{"formula": "HfTi3S8", "sg": "R-3m", "xc": "DFT-LDA", "volume [Å³/atom]": 19}
{"formula": "ordered In0.8Al0.2P0.2As0.8", "sg": "Imm2", "xc": "HISS", "volume [Å³/atom]": 26}
{"formula": "hexagonal Mn3Ge", "sg": "P63/mmc", "case": "-1.2% biaxial strain in the (11-20) plane", "xc": "PET-OMat-S (machine-learned potential)", "volume [Å³/atom]": 11}
{"formula": "Sc3Ru2Cu", "sg": "P4/mmm", "xc": "PET-MAD-S 1.6 (machine-learned potential)", "volume [Å³/atom]": 17}
{"formula": "Cu4SiP", "sg": "R-3m", "xc": "HSE", "volume [Å³/atom]": 14}
{"formula": "Ir2Cu2Ag", "sg": "C2/m", "xc": "PET-OMat-S (machine-learned potential)", "volume [Å³/atom]": 14}
{"formula": "ReNi2", "sg": "Cmcm", "xc": "SevenNet-0 (machine-learned potential)", "volume [Å³/atom]": 12}
{"formula": "CdI2-type nickel(IV) oxide", "case": "+1.6% uniaxial strain along [1-100]", "xc": "HSE06+D3", "volume [Å³/atom]": 10}
{"formula": "Tl2SnHg2Te4", "sg": "C2/m", "xc": "HISS+SOC", "volume [Å³/atom]": 33}
{"formula": "Hf3TeSe", "sg": "Cmcm", "xc": "r²SCAN+D3(BJ)", "volume [Å³/atom]": 23}
{"formula": "AlInWO6", "sg": "P312", "case": "-2% biaxial strain in the (10-10) plane", "xc": "BEEF-vdW", "volume [Å³/atom]": 11}
{"formula": "ZrV3Co2", "sg": "Fmm2", "xc": "MACE-MPA-0 (machine-learned potential)", "volume [Å³/atom]": 14}
{"formula": "ordered PbBrI0.5Cl0.5", "sg": "Pm", "xc": "r²SCAN+rVV10", "volume [Å³/atom]": 36}
{"formula": "1T-titanium(IV) telluride", "sg": "P-3m1", "case": "+0.5% uniaxial strain along [1-100]", "experiment": "unstrained TiTe2 (P-3m1): volume 26.76 Å³/atom (diffraction)", "xc": "DFT-LDA", "volume [Å³/atom]": 25}
{"formula": "Pd3Te2", "sg": "R32", "xc": "PET-OMat-S (machine-learned potential)", "volume [Å³/atom]": 22}
{"formula": "ZrAlSe", "sg": "P4/nmm", "xc": "r²SCAN", "volume [Å³/atom]": 20}